Simulation summary

## Ta3Ni (space group Pm-3n)
OFR2 results
cell volume per atom: 16 Å3/atom

## cadmium dolomite (MgCdC2O6), -4.5% uniaxial strain along [11-20]
MACE-MPA-0 (machine-learned potential) results
cell volume per atom: 11 Å3/atom
measured: unstrained MgCdC2O6 (R-3): volume = 10.30 Å³/atom (diffraction)

## Sn3Ge7Si2 (space group #8)
r²SCAN results
average DOS within approximately ±0.4 eV of the Fermi level: 0.087 states/eV per atom

## Ca5Bi2O2 (space group #123), +3.6% biaxial strain in the (001) plane, other dimensions held
PBEsol+D3 results
ΔE vs. the undeformed cell: 26.17 meV atom⁻¹
average in-plane stress (tensile positive): 4.635 GPa

## α-CO (space group P213)
HSE06+D3 results
cell volume per atom: 22 Å3/atom

## Ti2S3 (space group #148)
GGA-PBEsol results
cell volume per atom: 17 Å3/atom

## Nb4ReMo (space group #65), at 6 GPa
r²SCAN results
first-shell Mo bond distance (max.): 2.750 Å
change in cell volume: -2.547 %

## Rb2PbCl4 (space group #12)
r²SCAN results
cell volume per atom: 32 Å3/atom

## TaI3Br (space group C2/m)
DFT-LDA results
Hill shear modulus: 12.48 GPa
Young's modulus (Voigt–Reuss–Hill average): 31.91 GPa
νH: 0.278

## WTeO6 (space group #10)
GGA-PBEsol results
total-energy difference E − E(ordered Cmmm): 8.250 meV atom⁻¹

## C14H12N2O4 (space group P-1)
rVV10 results
cell volume per atom: 9 Å3/atom
measured: volume = 9.58 Å³/atom (150 K, diffraction)

## TiSn3S7Te (space group #156)
rev-vdW-DF2 results
formation energy per atom: -0.6 eV per atom

## Nd3FeSn (space group Pm-3m)
PET-OMat-S (machine-learned potential) results
Hill shear modulus: 21.01 GPa
Young's modulus (Voigt–Reuss–Hill average): 54.45 GPa
elastic stiffness c11: 78.73 GPa
elastic stiffness c12: 27.28 GPa
elastic stiffness c44: 18.34 GPa
νH: 0.296

## HfMo2Se8 (space group #164)
OFR2 results
calculated band gap Eg: 0.3 eV

## PtZn (space group #59)
SCAN+rVV10 results
calculated band gap Eg: 0.0 eV

## Sn2MnSe3S3 (space group #8), +1% biaxial strain in the (001) plane
HISS results
largest local magnetic moment (spin contribution): 3.910 μB

## Ni3In (space group P63/mmc), at 12 GPa
HSE12s results
calculated band gap Eg: 0.0 eV
measured: Ni3In (P63/mmc) at ambient pressure: band gap = 0 eV (a metal, no gap)

## Ti3Sn (space group #221)
HSE12s results
calculated band gap Eg: 0.0 eV

## CdH2F4 (space group #70)
HSE results
remark: doubtful: two programs disagree under PBEsol
unit-cell parameter b: 10.02 Å
lattice constant c: 10.61 Å

## RbAlSe2O8 (space group #164), at 8 GPa
RS-DDH results
calculated band gap Eg: 7.1 eV

## MgMn2Pt9 (space group #123)
r²SCAN results
total magnetic moment per atom: 0.7 Bohr magnetons per atom

## CaMoO4 (space group P4/nbm)
r²SCAN results
absorption edge at α = 10 μm⁻¹: 4.114 eV
reflectance at 589 nm: 15.20 %
refractive index at 589 nm: 2.278
extinction coefficient κ (λ = 589 nm): 0.000
refractive index at 193 nm: 2.201
measured: CaMoO4 (powellite, tetragonal, I41/a): refractive index = 1.974 (at 589 nm)

## Co4Si (space group #87), spins parallel
WC results
total magnetic moment per atom: 0.8 Bohr magnetons per atom

## GeBi2Te4 (space group #166), R-3m order with 20% unlike pairs
r2SCAN+rVV10 results
cell volume per atom: 33 Å3/atom